Simulation summary

PBE predicts that eta2-AlCu has a volume of 14.2 Å³ per atom. Measurements on AlCu (C2/m) find a volume of 14.03 Å³/atom (diffraction). r2SCAN gives Co4MnO5 (P3m1) a largest spin moment on one atom of 4.410 μB. PBEsol gives an ultrathin sheet of MoSSe (remark: doubtful) an ionization potential of 6.02 eV. PBE predicts that ordered Zr0.5Hf0.5N (Pmmn) has a lattice constant a of 3.171 Å, a lattice constant b of 5.468 Å, a lattice constant c of 5.496 Å, a density of 10.38 g/cm³, a mean distance to the nearest neighbour of 2.271 Å and a shortest distance from Zr to its first shell of neighbours of 2.304 Å. PET-OMat-S+D3(BJ) (machine-learned potential) gives GeHf4O16Si2Sn (P-4m2) (+1.5% biaxial strain parallel to (001), zero out-of-plane strain) an energy relative to the unstrained cell of 7.091 meV/atom and a mean in-plane stress, positive in tension of 6.258 GPa. r2SCAN+rVV10 predicts that Cd2Sb2Sr (P-3m1) has a theoretical band gap of 0.36 eV. PBEsol gives HfO8Sn3 (P2/m) a mean distance from the Sn site to its 6 nearest neighbours of 2.073 Å. TPSS gives A15 Cr3Pt (Pm-3n) (started as Pm-3n) a theoretical band gap of 0.00 eV. LAK predicts that columbite titania (remark: doubtful: it includes the strain energy of another functional's geometry) has an energy of formation of -3.42 eV per atom. Experiment gives TiO2 (phase not stated) a formation enthalpy of -944 kJ/mol (298 K). PBE predicts that hexagonal tungsten disilicide (P6222) has a lattice constant a of 4.615 Å, a lattice constant c of 6.647 Å, a density of 9.754 g/cm³, a mean distance to the nearest neighbour of 2.579 Å and a shortest distance from W to another atom of 2.592 Å. In the lab, it shows a = 4.614, c = 6.414 Å (hexagonal) and a density of 10.12 g/cm³ (CrSi2 type (C40), X-ray density). rev-vdW-DF2 predicts that boron phosphide (P-6m2) (+2% (0001) biaxial strain) has a strain normal to the (0001) plane of 0.118 %. LDA gives La2GaAlS6 (C2/m) an energy of formation of -1.56 eV per atom. PBEsol gives AlBaHSi (P3m1) (+1% (10-10) biaxial strain) a volume of 20.7 Å³ per atom. PBEsol gives HfN3NbTi (P3m1) (-1.6% (0001) biaxial strain) a density of states within about 0.2 eV of the Fermi level of 0.393 states/eV per atom, an energy relative to the unstrained cell of 7.815 meV/atom and a mean in-plane stress, positive in tension of -7.430 GPa. PBEsol gives cesium nickel trichloride (P63/mmc) (under uniaxial strain of -1.2% in the [0001] direction) a net moment of 0.40 μB per atom. LDA gives α-LiAlO2 (R-3m) a hole mass (harmonic mean over directions) of 1.682 m_e. r2SCAN gives HfTa2N3 (P2/m) a volume of 10.9 Å³ per atom. HSEsol gives an ultrathin sheet of Hf2S8SnTi (uniaxial strain εyy = +0.5%, y in-plane and ⊥ shortest lattice vector) an ionization potential of 6.94 eV. PBEsol predicts that PbSeSn4Te4 (I4/mmm) (+1% (001) biaxial strain) has a lattice constant a of 4.463 Å, a lattice constant c of 31.25 Å, a density of 6.783 g/cm³, a mean distance to the nearest neighbour of 3.092 Å, a shortest distance from Se to its first shell of neighbours of 2.990 Å and a longest distance from Se to its first shell of neighbours of 3.156 Å. GW (G₀W₀@LDA) gives S2Se2SnZr (P3m1) a theoretical smallest direct gap of 1.022 eV. LDA predicts that ordered Hf0.375Zr0.625N (P-6m2) has a volume of 11.4 Å³ per atom. GW (G₀W₀@PBE) predicts that tetragonal BTO has a theoretical band gap of 3.33 eV. As measured, it has a band gap of 3.3 eV (n-type). LDA predicts that SnSiO4 (Cmmm) (+0.8% biaxial strain in the (100) plane) has a volume of 9.8 Å³ per atom. r2SCAN predicts that CoMnCTe (Pmn21) has a density of states within about 0.2 eV of the Fermi level of 0.431 states/eV per atom, a spin polarisation near the Fermi level of -12.38 % and a largest spin moment on one atom of 2.556 μB.